Calculated properties

rhombohedral NaAlSe2 (space group R-3m); DFT-r2SCAN; cell volume per atom 20.9 Å³/atom [experiment: NaAlSe2 (C2/c): volume 24.88 Å³/atom (diffraction)]
Sc2GaN3 (space group Pmmn); DFT (LDA); cell volume per atom 10.3 Å³/atom
tetragonal CoAgSn4 (space group P4/mmm); DFT-PBEsol; minimum optical phonon frequency ω_min at the Γ point (imaginary modes negative) 56.75 cm^-1
WMo2S4Te2 (space group Cm), +2% uniaxial strain along [010]; rVV10; calculated band gap 0.67 eV
GaInAsSb (space group P3m1), +1.5% biaxial strain in the (11-20) plane, other dimensions held; DFT-r2SCAN (remark: without LO-TO splitting); highest phonon wavenumber at q = 0 (without LO–TO splitting) 244 cm^-1
orthorhombic LaPtAs (space group Cmcm); vdW-DF-cx; cell volume per atom 22.2 Å³/atom
tetragonal Cd2SSe (space group P-4m2), (110) plane strained biaxially by +3%; DFT-HSE06; calculated minimum direct band gap 1.574 eV
rhombohedral BaSeSO6 (space group R3), +1.6% biaxial strain parallel to (0001), zero out-of-plane strain; r2SCAN+D3(BJ); minimum optical phonon frequency ω_min at the Γ point (imaginary modes negative) 21.23 cm^-1
orthorhombic CaInICl2 (space group Cmc2_1); DFT-HSE06; calculated band gap 3.69 eV
tetragonal LuScAs2O8 (space group I-4m2), under +4.5% shear between [001] and [100]; r2SCAN+SOC; strain-induced change in total energy 6.056 meV atom⁻¹; shear stress σ_s 3.564 GPa
In2Ga2S3Se (space group R3m), +2% biaxial strain in the (0001) plane, other dimensions held; optB88-vdW; strain-induced change in total energy 6.242 meV atom⁻¹; average in-plane stress (tensile positive) 1.853 GPa
trigonal SnPtS2Te2 (space group P3m1), (0001) plane strained biaxially by +2%; optB88-vdW; calculated band gap 0.00 eV